First-principles data

[DFT-PBE] ScRhP (P-62m): mean atomic volume = 15.2 Å3/atom
[r²SCAN+D3] H₃P₂OBr₃ (Cm, No. 8): mean atomic volume = 20.7 Å3/atom
[DFT-r2SCAN] ZrOS (P2₁3, No. 198): mean atomic volume = 15.6 Å3/atom [experiment: volume = 15.40 Å³/atom (diffraction)]
[r²SCAN+U] Co₄Sb₂O₇ (P3m1, No. 156): mean atomic volume = 15.0 Å3/atom
[DFT-r2SCAN] BeSiO2(SO4) (P212121): mean atomic volume = 12.7 Å3/atom
[r²SCAN+U] strontium iron oxide Sr₂Fe₂O₅ (Pmmm, No. 47): mean atomic volume = 12.9 Å3/atom [experiment: Sr2Fe2O5 (Ima2): volume = 13.57 Å³/atom (diffraction)]
[r²SCAN+D3] SrAl2Si4 (Cmc21), no spin: mean atomic volume = 21.1 Å3/atom
[r²SCAN+U] strontium lutetium oxide SrLu₂O₄ (Cmcm, No. 63): mean atomic volume = 14.1 Å3/atom